First-principles data

| Compound | Symmetry | System | lab value | Functional | Remark | Mean atomic volume [Å^3/atom] |
|---|---|---|---|---|---|---|
| tetragonal lanthanum nickel germanide (LaNi2Ge2) | I4/mmm, #139 | - | - | CHGNet 0.3.0 (machine-learned potential) | - | 17.5 |
| magnetite (Fe3O4) | - | -2.4% uniaxial deformation along [111] | unstrained Fe3O4 (Fd-3m): volume 10.50 Å³/atom (diffraction) | GGA-PBE | not the ground state; doubtful: the cells may be in different spin or electronic states, so their differences needn't come from the stated change | 10.6 |
| In2AuGaP4 | Pmm2 | - | - | GGA-PBEsol | - | 22.8 |
| bcc Na | - | - | volume 39.49 Å³/atom (293 K, diffraction) | GGA-PBEsol | - | 36.3 |
| trigonal Pt2GaAl2 intermetallic | P3m1, #156 | - | - | PET-OMat-S (machine-learned potential) | - | 16.5 |
| monoclinic Hg4Zn2Se3Te3 | Pm, #6 | (100) biaxial strain, ε = +3% | - | PET-OMat-S (machine-learned potential) | - | 32.3 |
| monoclinic ordered Hf0.75Zr0.25N | C2/m, #12 | +1.5% uniaxial deformation along [010] | - | PET-OMat-S (machine-learned potential) | - | 11.8 |
| α-Si3N4 | P31c, #159 | -2% uniaxial deformation along [1-100] | unstrained Si3N4 (P31c): volume 10.49 Å³/atom (diffraction) | r²SCAN | - | 10.3 |
| β-quartz SiO2 | - | - | volume 13.23 Å³/atom (diffraction) | r2SCAN+D3(BJ) | - | 13.6 |
| T′-La2CuO4 | I4/mmm | - | La2CuO4 (Cmce): volume 13.58 Å³/atom (diffraction) | GGA-PBEsol | - | 14.0 |
| monoclinic ZnSiO3 | Cm, #8 | -2% uniaxial deformation along [001] | unstrained ZnSiO3 (C2/c): volume 11.05 Å³/atom (diffraction) | MACE-MPA-0 (machine-learned potential) | - | 10.8 |
| orthorhombic Ag2CuSn intermetallic | Pmm2, #25 | +1% uniaxial deformation along [001] | - | PET-OMat-S (machine-learned potential) | - | 17.9 |
| zinc-blende BP | F-43m, #216 | - | volume 11.68 Å³/atom (diffraction) | GFN1-xTB (tight binding) | - | 12.0 |
| orthorhombic NbSe2F | Amm2, #38 | at 4 GPa | - | GGA-PBEsol | - | 24.5 |
| cubic Ta7W intermetallic | Im-3m, #229 | (001) biaxial strain, ε = +1.5% | - | MACE-MPA-0 (machine-learned potential) | - | 18.1 |
| trigonal In2AlSbAs2 | P3m1, #156 | (0001) biaxial strain, ε = -0.8% | - | PET-OMat-S+D3(BJ) (machine-learned potential) | - | 28.2 |